When the (101) surface of Ac5Te7 in C2/m is calculated with r2SCAN+rVV10, the work function φ is 3.77 eV. When La2PdGa3 in Cm is calculated with DFT (r2SCAN), the D_calc is 7.30 g/cm³, the signed distance to the hull of all other phases (positive above) is 51 meV per atom, the cohesive energy is 4.22 eV per atom and the total density of states (TDOS) at EF is 0.75 per eV per atom. We ran r2SCAN+U on monoclinic Ca5CuO6 in #12 and found that its magnetic moment per atom is 0.00 μ_B/atom. When BeIn2SiN4 in I-42m is calculated with DFT (r2SCAN), the G-modulus is 88 GPa and the modulus of elasticity is 226 GPa. We ran r2SCAN+rVV10 on cubic In8As7N in #216 and found that its magnetic moment per atom is 0.00 μ_B/atom. When InGaO3 II is calculated with a search for surface states (r2SCAN+rVV10), the semilocal-DFT surface bandgap is 1.49 eV. We ran DFT (r2SCAN) on interstitial N in Dy2FeN3 in Immm (remark: 4f moments left out) and found that its relaxation volume of one N interstitial is 9.6 Å3 and its change in total magnetic moment of the cell on adding one N atom is 1.02 μB. We ran r2SCANh on orthorhombic Na2ZnBr4 in #62 and found that its calculated VBM–CBM gap is 5.18 eV. We ran r2SCAN+rVV10 on orthorhombic Cs3La3HgCd2Se9 in #63 and found that its E_form is -1.61 eV per atom. We ran r2SCAN+rVV10 on trigonal GeSiO4 in #152 and found that its atomic volume is 12.7 Å³/atom. We ran HSE06+D3 on Hg3BeSe4 in I-42m and found that its magnetic moment per atom is 0.00 μ_B/atom. We ran DFT (r2SCAN) on the (211) surface of Mg2ZrO4 in Imma and found that its E_surf is 1.42 J m⁻². When monoclinic Y7Ni4SbF32 in #8 is calculated with r2SCAN+U (remark: the magnetic order is undecided), the magnetic moment per atom is 0.00 μ_B/atom. We ran DFT (r2SCAN) on a (1 1 0)-oriented surface of tetragonal Pd4CdSi2 in #136 and found that its E_surf is 1.31 J m⁻². We ran DFT (r2SCAN) on CaNi2O3(O2) in Pmmn and found that its bulk modulus K is 103 GPa. When the (110) surface of Ta3Al2C in P4132 is calculated with DFT (r2SCAN), the r2SCAN-calculated hydrogen adsorption energy ΔE_H is -1.301 eV. We ran DFT (r2SCAN) on monoclinic HfTi5N4 in #12 and found that its atomic volume is 11.8 Å³/atom. We ran DFT (r2SCAN) on cubic Ti3SnB in #221 and found that its magnetic moment per atom is 0.00 μ_B/atom. We ran DFT (r2SCAN) on orthorhombic Cs2SeS in #44 and found that its G-modulus is 3 GPa and its modulus of elasticity is 9 GPa. When monoclinic K8Li8Pb7AlF48 in #5 is calculated with PBE0, the atomic volume is 16.5 Å³/atom. When tetragonal Cu3AsTe4 in #121 is calculated with r2SCAN+rVV10, the lowest antisite pair formation energy is 0.96 eV. When orthorhombic NaBaGe in #63 (pH: 7) is calculated with a Pourbaix diagram (r2SCAN, with tabulated energies of ions and oxides), the Gibbs free energy relative to the stable Pourbaix phases at 1.23 V and pH 7 is 5.26 eV per atom, the mole fraction of constituent elements other than O and H leached or evolved as gas at 1.23 V, pH 7 is 100 % and the V(O-containing solid products)/V(parent) at pH 7, E = 1.23 V is 0.0. When triclinic BiSc16In15S48 in #1 is calculated with HSE06+D3, the E_form is -1.40 eV per atom. We ran r2SCANh on Ag16InB15Se32 in I-4 and found that its atomic volume is 19.5 Å³/atom.